{"formula": "tetragonal LiO4I", "sg": "I41/a, tetragonal", "xc": "GW (G0W0@PBE)", "calculated smallest direct gap [eV]": 4.950}
{"formula": "lonsdaleite (C)", "sg": "P63/mmc, hexagonal", "case": "(0001)-plane biaxial strain: -2%", "xc": "rSCAN", "hole mass (harmonic mean over directions) [m_e]": 0.425, "energy relative to the unstrained cell [meV/atom]": 22.36, "mean in-plane stress, positive in tension [GPa]": -29.86, "observed": "C (diamond, Fd-3m): hole mass 1.1 m_e (single crystal, 1e+16 carriers per cm³, 300 K, type IIb, p-type, optical)"}
{"formula": "rutile NbO2", "sg": "P42/mnm, tetragonal", "xc": "r²SCAN", "volume [Å³ per atom]": 12, "observed": "NbO2 (I41/a): volume 11.71 Å³/atom (diffraction)"}
{"formula": "SrRuO3", "sg": "P4/mbm", "xc": "GGA-PBEsol", "density of states within about 0.2 eV of the Fermi level [states/eV per atom]": 0.491, "largest spin moment on one atom [μB]": 1.174, "observed": "SrRuO3 (Pnma): ordered moment 1.4 μB (for Ru, at a low temperature, by neutron diffraction, on a powder)"}
{"formula": "HfZrNbN3", "sg": "I4mm", "xc": "PET-MAD-S 1.6 (machine-learned potential)", "remark": "without LO-TO splitting", "highest zone-center phonon [cm⁻¹]": 555}
{"formula": "Co2P", "sg": "Fm-3m", "case": "on the lattice of Rh2P", "xc": "GGA-PBE", "remark": "doubtful", "density of states within about 0.2 eV of the Fermi level [states/eV per atom]": 0.808}
{"formula": "trigonal ordered HfS0.25Se1.75", "sg": "P3m1, trigonal", "xc": "rev-vdW-DF2", "density [g/cm³]": 7.342, "mean distance to the nearest neighbour [Å]": 2.652, "lattice constant a [Å]": 3.720, "lattice constant c [Å]": 24.52, "mean distance from the Hf site to its 6 nearest neighbours [Å]": 2.658}
{"formula": "Na2O", "sg": "Pn-3m", "case": "on the lattice of Ag2O", "xc": "r²SCAN", "lowest optical phonon at the zone centre (negative if imaginary) [cm⁻¹]": -132.3}